Computed values

Formula; Space group; Functional; Result
MoTeSe; P21/m, No. 11; a Pourbaix diagram (r2SCAN+D4, with tabulated energies of ions and oxides); "share of its atoms other than O and H that dissolve or leave as gas at pH 0 and 0 V 67 %; volume of the solids with oxygen that it turns into at pH 0 and 0 V, over its own 0.0"
Mo3Se3S; R-3, No. 148; a Pourbaix diagram (r2SCAN+rVV10, with tabulated energies of ions and oxides); "share of its atoms other than O and H that dissolve or leave as gas at pH 0 and 0 V 14 %; volume of the solids with oxygen that it turns into at pH 0 and 0 V, over its own 0.0; driving force to decompose in water at pH 0 and 0 V 0.29 eV per atom"
cesium molybdenum selenide (CsMo3Se3); P63/m, No. 176; a Pourbaix diagram (r2SCAN, with tabulated energies of ions and oxides); "share of its atoms other than O and H that dissolve or leave as gas at pH 0 and 0 V 36 %; volume of the solids with oxygen that it turns into at pH 0 and 0 V, over its own 0.0; driving force to decompose in water at pH 0 and 0 V 0.43 eV per atom"
PbMo3Se3; P63/m; a Pourbaix diagram (r2SCAN, with tabulated energies of ions and oxides); "share of its atoms other than O and H that dissolve or leave as gas at pH 0 and 0 V 29 %; volume of the solids with oxygen that it turns into at pH 0 and 0 V, over its own 0.0; driving force to decompose in water at pH 0 and 0 V 0.54 eV per atom"
Mo3SbS3; R-3, No. 148; a Pourbaix diagram (r2SCAN+rVV10, with tabulated energies of ions and oxides); "share of its atoms other than O and H that dissolve or leave as gas at pH 0 and 0 V 36 %; volume of the solids with oxygen that it turns into at pH 0 and 0 V, over its own 0.0; driving force to decompose in water at pH 0 and 0 V 0.52 eV per atom"
MoTe2; P21/m; a Pourbaix diagram (r2SCAN+D4, with tabulated energies of ions and oxides); "share of its atoms other than O and H that dissolve or leave as gas at pH 0 and 0 V 33 %; volume of the solids with oxygen that it turns into at pH 0 and 0 V, over its own 0.0"